| Compound | Symmetry | System | Method | Remark | Result | expt. |
|---|---|---|---|---|---|---|
| NiPtSi₂ | Pmn2₁ | - | optB88-vdW | - | V/N 14.2 Å3/atom | - |
| MoCaO₃ | Cmcm | -1.5% biaxial strain parallel to (001) | DFT (PBEsol) | - | a 2.869 Å; lattice constant b 10.09 Å; lattice parameter c 7.468 Å; density ρ 5.656 g/cm³; mean distance to the closest neighbouring atom 2.070 Å; min. Ca–1NN distance 2.350 Å | unstrained MoCaO3 (perovskite type, Pnma): density = 5.171 g/cm³ (X-ray cell volume) |
| Sn4WS2Se8 | P3m1 | - | DFT (r2SCAN) | - | DOS within ~0.4 eV of EF 0.199 states/eV per atom | - |
| Pb₅C₃Ge₂ | P3m1 | under an applied pressure of 1 GPa | DFT (r2SCAN) | - | V/N 23.3 Å3/atom | - |
| ZnLaSbO | P4/nmm | - | B3LYP | - | calculated energy band gap 0.97 eV | - |
| Ag3AsS3 | R3c | - | PET-OMat-S (machine-learned potential) | - | V/N 22.7 Å3/atom | volume = 20.98 Å³/atom (diffraction) |
| AlIn₃O₆ | R3 | - | DFT (PBEsol) | - | directional harmonic mean hole mass ⟨1/mh*⟩⁻¹ 2.451 m0 | - |
| Pd3Sn | P-6m2 | +1.2% biaxial strain in the (0001) plane | DFT (PBE) | - | average Fermi velocity 3.404 10⁵ m/s; strain energy per atom 0.982 meV per atom; mean biaxial stress (tension positive) 0.889 GPa | - |
| aluminium tantalate (AlTaO₄) | I4₁/amd | - | DFT (PBEsol) | - | lowest ω_opt(Γ) (< 0 if imaginary) 136.4 cm⁻¹ | - |
| PdRu₃Li₃O₈ | R3̄m | - | DFT-LDA | - | calculated energy band gap 0.00 eV | - |
| C15 V₂Ta | - | constrained to the HfV₂ lattice | RPBE | - | DOS within ~0.2 eV of EF 1.564 states/eV per atom | - |
| TaPb₂ScS₆ | Fm3̄m | - | HSEsol | - | calculated energy band gap 0.73 eV | - |
| MgZn4SnO6 | P3m1 | - | DFT (PBE) | - | density ρ 5.218 g/cm³; mean distance to the closest neighbouring atom 2.021 Å; a 3.321 Å; lattice parameter c 16.67 Å; average Sn-site bond length (4 nearest neighbors) 2.343 Å | - |
| PtSn₂S₄Se₂ | P3m1 | under an applied pressure of 4 GPa | DFT (r2SCAN) | doubtful: the gap is so narrow that the bands may be crossed or inverted | calculated direct band gap 1.262 eV | - |
| FeLaO₂S | P4/mmm | - | PW91 | - | calculated energy band gap 0.00 eV | - |
| NiFeMn | I4mm | +0.75% [001] uniaxial strain | DFT (PBE) | not the ground state | a 2.439 Å; lattice parameter c 11.22 Å; density ρ 8.434 g/cm³; mean distance to the closest neighbouring atom 2.439 Å; min. Ni–1NN distance 2.439 Å; maximum distance from Ni to its first-shell neighbors 2.543 Å | - |
| HgCd2SeTe2 | I-4m2 | - | Stillinger-Weber (force field) | without LO-TO splitting | top zone-centre optical mode 239 cm⁻¹ | - |
| CrLaLiO₄ | P4/nmm | - | PBE+U | - | a 3.860 Å; lattice parameter c 11.24 Å | - |
| Al₃GaN₄ | Cc | - | DFT (PBEsol) | - | V/N 10.7 Å3/atom | - |
| K6SiTe | Pmmm | - | PET-MAD-S 1.6 (machine-learned potential) | - | ΔHf -0.28 eV/atom | - |
| SnNbBa₂O₆ | P4/mmm | -2.25% biaxial strain in (001), no Poisson relaxation | DFT (PBEsol) | - | DOS within ~0.2 eV of EF 0.309 states/eV per atom; strain energy per atom 12.44 meV per atom; mean biaxial stress (tension positive) -6.422 GPa | - |
| CuPt-type GaInAs₂ | - | - | LAK | - | V/N 26.9 Å3/atom | - |
| Mo₂W₂S₅Se₃ | Pm | +1.2% [100] uniaxial strain | PBE+D3(BJ) | - | a 5.600 Å; lattice constant b 3.192 Å; lattice parameter c 12.41 Å; density ρ 7.159 g/cm³; mean distance to the closest neighbouring atom 2.436 Å; min. Mo–1NN distance 2.401 Å | - |
| B₄N₃P | Amm2 | - | hybrid DFT (HSE06) | - | calculated energy band gap 1.90 eV | - |
| Al₃Ga₂InN₆ | Cm | - | DFT (PBE) | - | V/N 11.8 Å3/atom | - |
| NbW₃Ta₂C₆ | Cm | - | PET-OMat-S (machine-learned potential) | - | lowest ω_opt(Γ) (< 0 if imaginary) 121.3 cm⁻¹ | - |
| Zr₃HfSSe₇ | P3m1 | - | PET-OMat-S+D3(BJ) (machine-learned potential) | - | C44 17.50 GPa | - |
| zinc metasilicate (ZnSiO₃) | Ibam | -1.5% biaxial strain parallel to (001) | MACE-MPA-0+D3(BJ) (machine-learned potential) | doubtful: it relaxed to a cell whose proportions differ from the given one's by over 8% | V/N 12.3 Å3/atom | unstrained ZnSiO3 (C2/c): volume = 11.05 Å³/atom (diffraction) |
| Co₄WTa | F4̄3m | FM | r2SCAN+rVV10 | doubtful: it includes the strain energy of another functional's geometry | ΔHf -0.02 eV/atom | - |
| tungsten disulphide (WS₂) | - | sheet, +1% in-plane biaxial strain | DFT (PBEsol) | - | calculated direct band gap 1.798 eV | - |
| Ga₂Rh₃La | P6/mmm | +2% biaxial strain in (0001), no Poisson relaxation | MACE-MPA-0 (machine-learned potential) | - | strain energy per atom 12.70 meV per atom; mean biaxial stress (tension positive) 5.388 GPa | - |
| Ca₄Sb₂O | I4/mmm | constrained to the Ca₄As₂O lattice | DFT (PBE) | doubtful | static k value 19.2 | - |